DFT results

optB88-vdW gives WTiMo2Se8 (Pmm2) a volume of 21.7 Å³/atom.
PBE predicts that InGaPAs (P3m1) (+2% biaxial strain in the (0001) plane) has a volume of 25.9 Å³/atom.
PBE+U gives NaLuCo2F8 (I422) a volume of 12.3 Å³/atom.
PBEsol gives BiO2 (P42/mnm) (at 2 GPa) a volume of 15.2 Å³/atom. When BiO2 (P21/m) at ambient pressure is measured, the volume is 23.80 Å³/atom (298 K, diffraction).